crystal  space group  system  functional  calculated band gap [eV]  measured
C4H5N3O2  P1  +2% uniaxial strain along [010]  r2SCAN+D3(BJ)  2.4  -
Mo3PtS7Te  Pm  -1.2% uniaxial strain along [100]  OFR2  0.0  -
BaZrN2  P4/nmm  +1.5% uniaxial strain along [001]  DSH  2.4  unstrained BaZrN2 (P4/nmm): band gap = 1.97 eV (polycrystal, optical absorption edge)
Cl  #64  at 1.5 GPa  GW (G0W0@HSE06)  6.3  -